{"compound": "FeNi2SbO6", "space_group": "R3", "system": "ion: Cu, by: interstitial, directions: 1", "method": "HSE06 (on a learned potential's structures, which DFT didn't relax again where its forces were small, with any size correction from that potential's own relaxations, and in HSE06's lattice)", "lowest barrier to long-range interstitial Cu migration with the HSE06 hybrid functional [eV]": 1.24}
{"compound": "WN2", "space_group": "P-6m2", "method": "TASK", "calculated Eg,dir^TASK − Eg,fund^TASK [eV]": 0.31}
{"compound": "Ni5TaPoSe", "space_group": "Cmcm", "method": "r²SCAN+rVV10", "mean atomic volume [A^3/atom]": 16}
{"compound": "SiC", "space_group": "P-3m1", "method": "r2SCAN", "mean atomic volume [A^3/atom]": 10, "lab value": "SiC (R3m): volume = 10.33 Å³/atom (diffraction)"}
{"compound": "Sn2PtSr3O9", "space_group": "P21/c", "method": "r2SCAN", "formation energy per atom [eV/atom]": -2.2}
{"compound": "ScAlGe3O9", "space_group": "P-1", "method": "r2SCAN", "ρ_calc [g/cm³]": 5.24, "decomposition energy ΔEd (compound minus competing phases) [meV atom⁻¹]": 57, "energy of cohesion [eV/atom]": 5.61}
{"compound": "IrLa2O6", "space_group": "P21/c", "method": "r2SCAN", "mean atomic volume [A^3/atom]": 15}
{"compound": "Ti2HfMg2CN4", "space_group": "R3m", "method": "r2SCAN", "formation energy per atom [eV/atom]": -1.4}